With vdW-DF-cx, we obtain for YNi2B2C (I4/mmm) (-2% biaxial strain in the (001) plane) an electronic density of states near the Fermi level (within about 0.2 eV) of 0.484 states/eV per atom, an E_strain of 8.874 meV atom⁻¹ and a mean in-plane normal stress in the tension-positive convention of -6.944 GPa.
Calculations on N1 Sc1 (Fm-3m, No. 225) (-1% axial strain in the [111] direction) with DFT (PBEsol) yield a volume of 11.1 Å³ per atom. When unstrained N1 Sc1 (Fm-3m) is measured, the volume is 11.39 Å³/atom (diffraction).
With WC, we obtain for HgMnTe2 (P-3m1) (on the lattice of CdMnTe2) an electronic density of states near the Fermi level (within about 0.2 eV) of 0.575 states/eV per atom, a mean magnitude of the group velocity on the Fermi surface of 4.493 10⁵ m/s, a near-EF spin polarization of 15.94 % and a largest on-site spin moment of 3.390 μ_B.
Calculations on ordered GaSe0.5S0.5 (P-6m2, No. 187) with PBE+D3(BJ) yield a volume of 23.2 Å³ per atom.
Calculations on Cd1 Cu1 O8 W2 (P2, No. 3) with DFT (PBE) yield a near-EF spin polarization of -72.89 %.
Calculations on As1 Mn1 P1 Pb1 (P3m1, No. 156) with DFT (PBEsol) yield a formation enthalpy of 0.16 eV atom⁻¹.
With r²SCAN+D4, we obtain for BiSbTe3 (R3m) (+2.25% shear strain between [11-20] and [1-100]) (remark: doubtful: the gap is so narrow that the bands may be crossed or inverted) a calculated bandgap of 0.14 eV.
Calculations on Ir1 Ru1 Si4 (R-3m, No. 166) with DFT (PBE) yield a volume of 15.4 Å³ per atom.
Calculations on KMnCO3F (P-6m2) with DFT-LDA (remark: not the ground state; doubtful) yield a hole effective mass mh* harmonically averaged over directions of 1.961 m0.
Calculations on a sheet of MnI2 (-2% uniaxial strain along a shortest lattice vector) with DFT (PBEsol) yield a lattice parameter a of 3.963 angstrom, a unit-cell parameter b of 7.081 angstrom, an average nearest-neighbor distance ⟨dNN⟩ of 2.830 angstrom, a vertical distance between the top and bottom atoms of 3.282 angstrom, a d_min(I–first shell) of 2.830 angstrom and a first-shell I bond distance (max.) of 2.876 angstrom.
Calculations on wurtzite SiC (biaxial ε∥ = -1.5%, (0001) plane) with DFT (PBE) yield a softest optical mode frequency at q = 0 (negative if unstable) of 254.8 cm^-1.
Calculations on As2 B1 In1 (R3m, No. 160) with PW91 yield a volume of 21.8 Å³ per atom.
Calculations on CdZnSeTe (Pmm2) (+1% biaxial strain in the (001) plane) with DFT-LDA yield an E_strain of 0.894 meV atom⁻¹ and a mean in-plane normal stress in the tension-positive convention of 0.580 GPa.
Calculations on ilmenite ZnSnO3 (+1.5% biaxial strain in (0001), no Poisson relaxation) with PET-OMat-S (machine-learned potential) yield a softest optical mode frequency at q = 0 (negative if unstable) of 101.5 cm^-1.
Calculations on ordered AlSe0.5S0.5 (P-6m2, No. 187) (biaxial ε∥ = +0.8%, (0001) plane) with PBEsol0 yield a calculated bandgap of 2.58 eV.
Calculations on Au3 Cd1 (Pm-3m, No. 221) (external pressure of 12 GPa) with SCAN yield an electronic density of states near the Fermi level (within about 0.2 eV) of 0.289 states/eV per atom.
With PBE+D3(BJ), we obtain for LiO8 (C2/m) (+2% biaxial strain in the (001) plane, other dimensions held) an electronic density of states near the Fermi level (within about 0.2 eV) of 0.407 states/eV per atom, an E_strain of 1.373 meV atom⁻¹ and a mean in-plane normal stress in the tension-positive convention of 1.659 GPa.
Calculations on Co2 Ir1 (C2/m, No. 12) with DFT (PBE) yield a formation enthalpy of 0.05 eV atom⁻¹.
With DFT-LDA, we obtain for C1 Ge1 Si2 (Pmm2, No. 25) (remark: without LO-TO splitting) a maximum zone-center phonon frequency (no LO-TO splitting) of 628 cm^-1.
With DFT (PBE), we obtain for ordered In0.5Ga0.5N (P-4m2, No. 115) a volume of 13.8 Å³ per atom.
Calculations on Mo1 N3 Ti1 V1 (Imm2, No. 44) with DFT-LDA yield a volume of 9.1 Å³ per atom.
Calculations on TaNO (C2/m) (+0.8% biaxial strain in the (001) plane) with r2SCAN meta-GGA yield an E_strain of 2.459 meV atom⁻¹ and a mean in-plane normal stress in the tension-positive convention of 3.911 GPa.
Calculations on Ge2 Lu2 O5 (P-3m1, No. 164) (external pressure of 4 GPa) with DFT (PBE) yield a hole effective mass mh* harmonically averaged over directions of 1.548 m0.
With MACE-MPA-0 (machine-learned potential), we obtain for ordered NiGe0.5Si0.5 (P21/m, No. 11) (remark: without LO-TO splitting) a maximum zone-center phonon frequency (no LO-TO splitting) of 355 cm^-1.